Simulation summary

| crystal | symmetry | theory | result | experiment |
|---|---|---|---|---|
| MnAu3 | Pmmn | DFT (r2SCAN) | shear modulus of elasticity 30 GPa; E-modulus 83 GPa | - |
| L21 Cu<sub>2</sub>MnAl | - | DFT-PBEsol | largest atomic magnetic moment 3.24 Bohr magnetons; μ<sub>0M</sub> 0.80 T; magnitude of the spin polarisation of the Fermi-level density of states 3 %; ferromagnetic stabilization energy relative to the lowest competing magnetic order 119 meV per magnetic atom | ordered moment = 3.7 μB (for Mn, 77 K, neutron diffraction), saturation magnetisation = 0.912 T (low temperature, T to 0 K) |
| CaCoF<sub>4</sub> | P2/c, No. 13 | r²SCAN+U | theoretical direct band gap 4.41 eV | - |
| NbB6 | Pm-3m | DFT-PBE | crystal density 3.87 g/cm³; energy above the convex hull of competing phases 689 meV atom⁻¹; atomization energy per atom 5.98 eV atom⁻¹; total density of states (TDOS) at E<sub>F</sub> 0.42 per eV per atom | - |
| Mg<sub>2</sub>CdAs<sub>2</sub> | Cm, No. 8 | r²SCAN+rVV10 | volume 22 Å^3/atom | - |
| CsMnVF<sub>6</sub> | Imma, No. 74 | r²SCAN+U | theoretical band gap E<sub>g</sub> 1.8 eV | - |
| BaIr<sub>2</sub>SnGe | P4/nmm, No. 129 | DFT (r2SCAN) | volume 23 Å^3/atom | - |
| SbAs<sub>2</sub>S<sub>3</sub>I<sub>3</sub> | P2<sub>1</sub>, No. 4 | r²SCAN+D4 | volume 32 Å^3/atom | - |
| In<sub>2</sub>SeS | R3m, No. 160 | hybrid DFT (HSE06) | volume 31 Å^3/atom | - |
| Cs<sub>3</sub>VO<sub>4</sub> | Pmmn, No. 59 | DFT-PBE | volume 24 Å^3/atom | - |
| Cs<sub>2</sub>Pt<sub>3</sub>S<sub>4</sub> | Fmmm, No. 69 | HSEsol | theoretical direct band gap 2.79 eV; theoretical band gap with SOC 2.59 eV; crystal density 6.82 g/cm³; energy above the convex hull of competing phases -40 meV atom⁻¹ | - |
| GaP<sub>3</sub>O<sub>9</sub> | P-6c2, No. 188 | G0W0 from r²SCAN | theoretical direct–fundamental quasiparticle gap difference (G₀W₀, electron–hole interaction neglected) 0.29 eV | - |